Simulation summary

GGA-PBE run on GaAl3O6 (space group #3) finished: volume = 9.1 A^3/atom
r²SCAN run on Ac2Ir2In (space group P4/mbm) finished: volume = 26.0 A^3/atom
r²SCAN run on Ni4BeSi (space group #31) finished: volume = 10.0 A^3/atom
r2SCAN+rVV10 run on RbCuHgS2 (space group #66) finished: volume = 23.0 A^3/atom
HSEsol run on Ba2OTe (space group #129) finished: volume = 31.0 A^3/atom [experiment: volume = 31.49 Å³/atom (200 K, diffraction)]
r2SCAN+rVV10 run on Sr3IrI3 (space group #214) finished: volume = 36.7 A^3/atom
PBE+U run on ilmenite-type NiMnO3 finished: volume = 10.0 A^3/atom
r²SCAN run on BaMnBiSb (space group I4/mmm) finished: volume = 32.2 A^3/atom
r2SCAN+U run on VMoO5 (space group P4/n) finished: volume = 13.1 A^3/atom [experiment: volume = 13.30 Å³/atom (diffraction)]
r2SCAN+rVV10 run on RbBiCo2O6 (space group #12) finished: volume = 15.4 A^3/atom
r²SCAN run on PbSnO3 (space group R3c) finished: volume = 13.7 A^3/atom [experiment: PbSnO3 (Fd-3m): volume = 15.39 Å³/atom (diffraction)]
r2SCAN+U run on Fe2O3 (space group #44) finished: volume = 11.0 A^3/atom [experiment: Fe2O3 (R-3c): volume = 10.09 Å³/atom (diffraction)]
r²SCAN run on Ti2TaCo6Ge3 (space group #164) finished: volume = 12.5 A^3/atom
HSE run on NaSrTaO4 (space group #129) finished: volume = 14.0 A^3/atom
r²SCAN run on Ti3ZnAl6 (space group #65), no spin finished: volume = 15.4 A^3/atom
r2SCAN+U run on MnNbSbO6 (space group #149) finished: volume = 12.2 A^3/atom